Simulation summary

At the GGA-PBEsol level, neutral Vac_Si (site 3 of 8) in Sn3Si8C3 [Cm] (42-atom simulation cell) shows a near-Fermi-level density of states (DOS, window half-width ≈ 0.4 eV) of 0.230 states/eV per atom.
According to GGA-PBEsol, neutral Ag_La in LaAg2O4 [C2/c] (28-atom simulation cell) has a near-Fermi-level density of states (DOS, window half-width ≈ 0.4 eV) of 0.393 states/eV per atom.
At the SCAN+rVV10 level, Si_C (site 2 of 3) in Zr7C3N4 [Cm] (1/9 substitution) shows a near-Fermi-level density of states (DOS, window half-width ≈ 0.4 eV) of 0.241 states/eV per atom.
According to GGA-PBEsol, Au4Ag4Sn [I4/mmm] has a near-Fermi-level density of states (DOS, window half-width ≈ 0.4 eV) of 0.284 states/eV per atom.
According to HSE, Pt3Si [C2/m] has a near-Fermi-level density of states (DOS, window half-width ≈ 0.4 eV) of 0.195 states/eV per atom.
According to GGA-PBEsol, Ti_Sc (next to 2 C and 1 N) in Sc4CNSe2 [P2/m] (1/16 substitution) has a near-Fermi-level density of states (DOS, window half-width ≈ 0.4 eV) of 0.305 states/eV per atom.
At the BEEF-vdW level, Ni_Ag (8-fold site) in Mg5Ag4Cu [P4/mmm] (1/16 substitution) shows a near-Fermi-level density of states (DOS, window half-width ≈ 0.4 eV) of 0.295 states/eV per atom.
At the r²SCAN level, W_Ta (site 1 of 4) in Ta5Mo3 [I4mm] (1/20 substitution) shows a near-Fermi-level density of states (DOS, window half-width ≈ 0.4 eV) of 0.812 states/eV per atom.
According to optB86b-vdW, Co4N [Pm-3m] has a near-Fermi-level density of states (DOS, window half-width ≈ 0.4 eV) of 1.264 states/eV per atom, a spin polarization ratio near the Fermi energy of -70.70 % and a maximum local spin moment of 1.892 μB. In the lab, Co4N (Pm-3m) shows an ordered moment of 1.75 μB (film, for Co, 17 K, polarised neutron reflectivity at 0.5 T).
According to HISS, N_Se in Pd3Se [Cmcm] (1/8 substitution) has a near-Fermi-level density of states (DOS, window half-width ≈ 0.4 eV) of 0.287 states/eV per atom.
At the AM05 level, Ag substituting for Ta in TaIrSi [Pnma] (25% Ag) shows a near-Fermi-level density of states (DOS, window half-width ≈ 0.4 eV) of 0.527 states/eV per atom.
At the optB88-vdW level, Nb_Ti in Ti2Rh [I4/mmm] (10% Nb-doped) shows a near-Fermi-level density of states (DOS, window half-width ≈ 0.4 eV) of 0.676 states/eV per atom.